Calculated properties

At the MS0 level, monoclinic lanthanum tungsten nitride (No. 11) (in the YWN3 lattice) shows a calculated smallest direct gap of 1.516 eV. When unstrained LaWN3 (R3c) is measured, the smallest direct gap is 2.2 eV (powder).

According to PET-MAD-S 1.6 (machine-learned potential), rhombohedral sodium gallium indium iodide (NaGaIn2I6) (No. 148) has a formation energy of -0.77 eV/atom.

According to r²SCAN, tetragonal BeCd2S2Te (No. 119) (remark: without LO-TO splitting) has a highest zone-center phonon of 474 cm-1.

According to PBEsol+SOC, MoMn2Al (Fm-3m) (-3% biaxial strain in the (001) plane) has a density of states within about 0.2 eV of the Fermi level of 0.907 states/eV per atom, a largest spin moment on one atom of 0.760 μB and a largest orbital moment on one atom, in size of 0.020 μB.

According to HSE06, hexagonal scandium silver oxide (ScAgO2) (No. 194) (under an applied pressure of 8 GPa) has a calculated smallest direct gap of 4.150 eV.

According to LDA, tetragonal ordered Cs1.5Rb0.5Te (No. 115) ((001) plane strained biaxially by -0.75%) has an energy relative to the unstrained cell of 0.380 meV/atom and a mean in-plane stress, positive in tension of -0.149 GPa.

At the PET-MAD-S 1.6 (machine-learned potential) level, RbLi2F3 (Immm) shows a shear modulus (Hill average) of 21.46 GPa, a Young's modulus (Hill average) of 56.48 GPa, a Poisson's ratio (Hill average) of 0.316, a longitudinal speed of sound in a polycrystal of 4.731 km/s, a transverse speed of sound in a polycrystal of 2.454 km/s and an elastic Debye temperature of 355.8 K.

According to mBJ, tetragonal silver manganese indium telluride (AgMn2InTe4) (No. 121) ((001) plane strained biaxially by +1.5%) has a largest spin moment on one atom of 4.184 μB.